DFT results

Task: estimate the PET-OMat-S (machine-learned potential) result for ordered Sn0.25Si0.75C in P-43m (P = 12 GPa).
Answer: volume 11.1 Å³ per atom

Q: What does PBE give for TaW3 in P2/m?
A: The volume is 16.6 Å³ per atom.

Task: estimate the MACE-MPA-0 (machine-learned potential) result for the Sr-Ni-Ag compound SrNi2Ag3 in P6/mmm (-1% biaxial strain parallel to (0001)).
Answer: volume 19.2 Å³ per atom

Task: estimate the PBE result for Ba2BiTaO6 in R-3.
Answer: volume 16.3 Å³ per atom

Q: What does LDA give for Sr2SnRuO6 (strontium tin ruthenium oxide) in P4/mmm (remark: doubtful)?
A: The volume is 12.5 Å³ per atom.

Q: What does PBEsol+D3 give for GaAlO3 (gallium aluminum oxide) in R-3 (+0.8% biaxial strain parallel to (0001))?
A: The volume is 9.2 Å³ per atom.

Q: What does PET-OMat-S (machine-learned potential) give for Hg2Zn2S3Se in P3m1?
A: The volume is 24.3 Å³ per atom.

Task: estimate the PET-MAD-S 1.6+D3(BJ) (machine-learned potential) result for Mg2SO in P4/mmm (+0.5% biaxial strain parallel to (001)).
Answer: volume 13.7 Å³ per atom

Q: What does LDA give for Pb2Zn5S6Se in R3m?
A: The volume is 22.2 Å³ per atom.

In experiments on unstrained AgF (Fm-3m), the volume is 14.89 Å³/atom (diffraction).
Task: estimate the PBEsol result for AgF in Pm-3m (+1% biaxial strain in the (001) plane).
Answer: volume 13.0 Å³ per atom

Experimentally, GeO2 (P42/mnm) has a volume of 9.20 Å³/atom (diffraction).
Task: estimate the PBE result for β-quartz GeO2 in P6222.
Answer: volume 16.9 Å³ per atom

Experimentally, Mo (Im-3m) has a volume of 15.59 Å³/atom (diffraction).
Q: What does PBEsol give for ω-molybdenum?
A: The volume is 15.7 Å³ per atom.

Q: What does rev-vdW-DF2 give for ordered PtS1.4Se0.6 in P3m1 (uniaxial [1-100] strain of -0.8%)?
A: The volume is 19.0 Å³ per atom.

When Pd2Ga (Pnma) is measured, the volume is 14.54 Å³/atom (diffraction).
Q: What does r²SCAN give for Pd2Ga in P-62m?
A: The volume is 14.7 Å³ per atom.

Task: estimate the PBE result for TiSnS4 (titanium tin sulfide) in Imma (-1.5% biaxial strain parallel to (001)).
Answer: volume 22.1 Å³ per atom

Task: estimate the PBE result for GaAl3O6 in R-3 (-1% uniaxial strain along [11-20]).
Answer: volume 9.0 Å³ per atom